Simulation summary

BiO₄Sb [I4₁/a] was studied in r2SCAN, where its average volume per atom equals 13.6 Å3/atom. As measured, BiO4Sb (C2/c) has a volume of 12.86 Å³/atom (293 K, diffraction).
Within r²SCAN+D3(BJ), SSnTe [P6₃mc] (-1% axial strain in the [1-100] direction) is found to have an average volume per atom of 27.1 Å3/atom.
Li₃SbSe₄ [I-42m] was studied in r2SCAN, where its average volume per atom equals 25.3 Å3/atom.
ordered CaS₀.₅Se₀.₅ [R-3m] (-1.5% axial strain in the [0001] direction) was studied in r2SCAN, where its average volume per atom equals 24.5 Å3/atom.